Compound & Symmetry & Case & Functional & Remark & Result & experimental value \\
\hline
rhombohedral barium orthovanadate & R3̄m, #166 & - & BEEF-vdW & - & volume 16.6 Å³ per atom & volume 15.79 Å³/atom (diffraction) \\
Ag5SbS4 & Cmc21 & - & vdW-DF2 & - & calculated direct band gap 0.73 eV & band gap 1.6 eV (stephanite) \\
monoclinic sodium trihydrogen selenite & P2₁/c, #14 & based on the r2SCAN crystal structure & HISS & - & calculated direct band gap 6.70 eV & optical gap 4.95 eV (α, single crystal, 293 K, optical absorption edge) \\
tetragonal lanthanum oxybromide & P4/nmm, #129 & - & BLYP & it relaxed far from the starting structure & a-axis length 4.137 Å; unit-cell parameter c 13.375 Å & a = 4.145, c = 7.359 Å (diffraction) \\
beta-FeB & Pnma & - & BEEF-vdW, with its ensemble's spread & - & formation energy from the elements -0.32 eV/atom & formation enthalpy -71.13 kJ/mol (298 K) \\
Be & P63/mmc & - & revTPSS & - & a-axis length 2.262 Å; unit-cell parameter c 3.558 Å & a = 2.286, c = 3.589 Å (hcp, single crystal, 300 K, single-crystal energy-dispersive XRD) \\
B2 TiCo & - & - & HSEsol & - & bulk elastic modulus 162 GPa & bulk modulus 154 GPa \\
rock-salt europium sulfide & - & - & rev-vdW-DF2 & the same as without the splitting, since it is a metal in rev-vdW-DF2 & frequency of the highest optical mode at Γ with LO–TO splitting 213 cm^-1 & zone-centre LO phonon 266.5 cm⁻¹ (cubic, IR measurement) \\
BSb & F-43m & on the r2SCAN structure & CAM-B3LYP & - & calculated direct band gap 6.15 eV & - \\
B35 iron germanide & - & - & rVV10 & - & formation energy from the elements -0.06 eV/atom & - \\
cubic SrF2 & Fm-3m & - & HSE06+D3 & of the electrons alone, at long wavelengths & index of refraction 1.45; birefringence δ 0.000 & refractive index 1.44 (nominal over transparency range) \\
IrO2 & P42/mnm & - & HSE06, corrected for spin-orbit coupling & - & formation energy from the elements -0.82 eV/atom & formation enthalpy -241.5 kJ/mol (298 K) \\
B1 lanthanum monosulfide & - & - & SCAN & without LO-TO splitting & highest-frequency Γ mode without LO–TO splitting 257 cm^-1 & - \\
tetragonal Na₂Ti₂Sb₂O & I4/mmm, #139 & - & r2SCAN+D3 & - & volume 19.9 Å³ per atom & volume 20.40 Å³/atom (diffraction) \\
hexagonal Bi₃(TeO₆)(BO₃) & P6₃, #173 & - & PBE & - & volume 14.6 Å³ per atom & volume 13.97 Å³/atom (293 K, diffraction) \\
monoclinic LiAlSi₂O₆ & C2/c, #15 & - & r2SCAN+D3 & - & bulk elastic modulus 151 GPa & bulk modulus 123.5 GPa (spodumene, single crystal, 298 K, adiabatic) \\
orthorhombic ZnSb & Pbca & - & LDA & - & elastic constant C33 107 GPa; elastic constant C44 21.8 GPa; elastic constant C66 37.3 GPa & - \\
rock-salt RbCl & Fm-3m & - & BEEF-vdW & - & volume 38.7 Å³ per atom & volume 35.63 Å³/atom (diffraction) \\
Eu3In2P4 & Pnnm & - & B3LYP & - & m_spin(Eu) 6.90 μB & - \\
L21 Mn₂VGa & - & - & HSEsol & - & volume 14.4 Å³ per atom & volume 14.15 Å³/atom (diffraction) \\
orthorhombic barium sulfate & Pnma, #62 & - & MS2 & - & bulk elastic modulus 56 GPa & bulk modulus 53 GPa (barite, isotropic polycrystal average) \\
trigonal Cs₃Bi₂I₆Cl₃ & P3̄m1, #164 & - & r2SCAN+rVV10 & - & formation energy from the elements -1.32 eV/atom & - \\
hexagonal niobium disilicide & - & based on the r2SCAN crystal structure & RPA & - & formation energy from the elements -0.51 eV/atom & formation enthalpy -138 kJ/mol (298 K) \\
rock-salt tin telluride & Fm3̄m, #225 & - & vdW-DF-cx & - & volume 31.4 Å³ per atom & volume 31.11 Å³/atom (diffraction) \\
C14 TiCr₂ & - & - & revPBE+D3 & - & formation energy from the elements -0.08 eV/atom & - \\
cubic potassium tantalate & Pm3̄m, #221 & - & PBE0 & - & formation energy from the elements -2.76 eV/atom & formation enthalpy -1408 kJ/mol (perovskite, powder, calorimetry) \\
AlV4S8 & F-43m & - & r2SCAN+rVV10 & - & formation energy from the elements -1.23 eV/atom & - \\
orthorhombic rubidium tetrachlorocuprate & Cmce, #64 & - & r2SCAN & - & crystal cohesive energy 3.13 eV/atom & - \\
tetragonal yttrium orthovanadate & I4₁/amd, #141 & - & HSE06 & - & formation energy from the elements -3.15 eV/atom & - \\
rhombohedral LuFe₂O₄ & R3̄m, #166 & - & PBEsol & - & longitudinal sound velocity 5.80 km s⁻¹; transverse sound velocity v_t 2.81 km s⁻¹; Debye characteristic temperature 413 K & - \\
h-terbium indate & - & - & HSEsol & 4f levels left out & calculated direct band gap 3.83 eV & - \\
monoclinic SnGeS₃ & P2₁/c, #14 & - & OFR2 & - & volume 24.6 Å³ per atom & volume 24.47 Å³/atom (diffraction) \\